DFT results

According to PET-OMAD-S (machine-learned potential), cubic carbon (Fd-3m) (+0.8% uniaxial strain parallel to [001]) (remark: without LO-TO splitting) has a maximum zone-center phonon frequency (no LO-TO splitting) of 1271 cm-1. In the lab, unstrained C (diamond, Fd-3m) shows a highest zone-centre phonon of 1332 cm⁻¹ (single crystal, Raman).
According to GGA-PBE, laurite (ruthenium disulfide) has a calculated minimum direct energy gap of 0.805 eV. Experiment gives it a smallest direct gap of 1.85 eV.
At the LDA level, PbS (P63/mmc) shows a mean atomic volume of 30.0 Å3/atom. Measurements on PbS (Fm-3m) find a volume of 26.15 Å³/atom (diffraction).
At the PET-OMAD-S (machine-learned potential) level, tetragonal AlIn2P2As (I-4m2) shows a heat of formation of -0.30 eV per atom.
At the GGA-PBE level, CaCN2 (R-3m) (+0.8% biaxial strain in the (0001) plane) shows a mean atomic volume of 15.1 Å3/atom. Measurements on unstrained CaCN2 (R-3m) find a volume of 14.54 Å³/atom (diffraction).
According to r²SCAN, trigonal MoTaCO (P3m1) (lattice parameters set to TaMoCN values) has a DOS near EF (about ±0.2 eV) of 0.509 states/eV per atom and an average vF of 4.051 10⁵ m/s.
At the LDA level, zinc-blende BeSe (F-43m) shows a Voigt-Reuss-Hill Poisson ratio ν_VRH of 0.226, a longitudinal wave speed cL in a polycrystal of 5.990 km/s, an isotropic aggregate VS of 3.564 km/s and an elastic-constant Debye temperature TD of 461.3 K.
According to GGA-PBEsol, rhombohedral ordered Ga0.5In0.5N (R3m) has a softest optical mode frequency at q = 0 (negative if unstable) of 102.5 cm-1.